First-principles data

- orthorhombic PtGe: MACE-MPA-0 (machine-learned potential) volume 16.8 A^3/atom; vs measured: volume 16.08 Å³/atom (diffraction)
- SnCSi6 [R3m], neutral Sn vacancy, 32-atom cell: GFN1-xTB (tight binding) electronic density of states near the Fermi level (within about 0.4 eV) 0.331 states/eV per atom